Calculated properties

formula; space group; system; theory; remark; result; experiment
HgC4N2H4Br2; C2/m; neutral C vacancy, 26-atom cell; r2SCAN+D3(BJ); -; "calculated largest spacing between adjacent energy levels near the Fermi level 1.190 eV; calculated electronic gap between occupied and empty levels 1.190 eV"; -
Ba2In2O5; Ima2; -; MGGAC; -; "calculated largest spacing between adjacent energy levels near the Fermi level 1.683 eV; calculated electronic gap between occupied and empty levels 1.683 eV"; optical gap = 2.94 eV (at an unstated temperature, by diffuse reflectance spectroscopy, on a polycrystal)
InAl9Sb10; P1; -; OFR2; -; "calculated largest spacing between adjacent energy levels near the Fermi level 1.258 eV; calculated electronic gap between occupied and empty levels 1.258 eV"; -
Ba2GeP2; P21/c; -; B1WC; -; "calculated largest spacing between adjacent energy levels near the Fermi level 1.157 eV; calculated electronic gap between occupied and empty levels 1.157 eV"; -
WMo₂Te₆; P-6m2; -; SCAN0; -; "calculated largest spacing between adjacent energy levels near the Fermi level 2.090 eV; calculated electronic gap between occupied and empty levels 2.090 eV"; -
H₈CdCuO₄Cl₄; P-1; substitutional bromine on the chlorine site (Br_Cl) (2-fold site), 1 in every 12 substituted; hybrid DFT (HSE06); doubtful; calculated largest spacing between adjacent energy levels near the Fermi level 3.136 eV; -
antifluorite Mg2Ge; Fm-3m; Ag substituting for Mg, 1 in 16; hybrid DFT (HSE06); doubtful; "calculated largest spacing between adjacent energy levels near the Fermi level 0.543 eV; total spin moment per cell 0.249 μ_B; maximum local spin moment 0.024 μ_B"; undoped Mg2Ge (Fm-3m): band gap = 0.55 eV (polycrystal, thermal gap, extrapolated to 0 K)
Be₂Ge₂PAs₃; C2; substitutional indium on the germanium site (In_Ge), dopant: In, 12.5%; hybrid DFT (HSE06); -; "calculated largest spacing between adjacent energy levels near the Fermi level 1.035 eV; calculated electronic gap between occupied and empty levels 0.000 eV"; -
Sr₄AuN₂I; R-3m; -; DFT (r2SCAN); -; "calculated largest spacing between adjacent energy levels near the Fermi level 0.933 eV; calculated electronic gap between occupied and empty levels 0.933 eV"; -
fergusonite GdNbO₄; -; substitutional carbon on the oxygen site (C_O) (3-fold site), 1 in every 16 substituted; DD-RSH-CAM; doubtful: a label or description may not fit the structure that was computed; "calculated largest spacing between adjacent energy levels near the Fermi level 3.033 eV; calculated electronic gap between occupied and empty levels 3.033 eV"; undoped GdNbO4 (monoclinic fergusonite, C2/c): band gap = 4.93 eV (powder, UV-vis diffuse reflectance)
Ba₂Bi₂Se₅; P-3m1; neutral missing selenium atom (V_Se) (next to 3 Bi), 36 atoms/cell; DFT (LDA); doubtful; calculated largest spacing between adjacent energy levels near the Fermi level 0.337 eV; -
Pb₃Sn₂SSe₄; I4/mmm; -; HISS; -; "calculated largest spacing between adjacent energy levels near the Fermi level 0.253 eV; calculated electronic gap between occupied and empty levels 0.253 eV"; -
theta-Al₂O₃; C2/m; substitutional magnesium on the aluminum site (Mg_Al) (6-fold site), 1 in every 12 substituted; DFT (PBEsol); -; "calculated largest spacing between adjacent energy levels near the Fermi level 4.568 eV; calculated electronic gap between occupied and empty levels 0.000 eV"; undoped Al2O3 (θ, C2/m): band gap = 7.4 eV
RbLiSnF₆; P312; -; hybrid DFT (HSE06); -; "calculated largest spacing between adjacent energy levels near the Fermi level 8.009 eV; calculated electronic gap between occupied and empty levels 8.009 eV"; -
MgZrTiO₅; Cm; -; hybrid DFT (HSE06); -; "calculated largest spacing between adjacent energy levels near the Fermi level 4.714 eV; calculated electronic gap between occupied and empty levels 4.714 eV"; -
AgAlSe₂O₈; C2/m; substitutional sulfur on the selenium site (S_Se), 1 in every 8 substituted; DSH; -; "calculated largest spacing between adjacent energy levels near the Fermi level 6.307 eV; calculated electronic gap between occupied and empty levels 6.307 eV"; -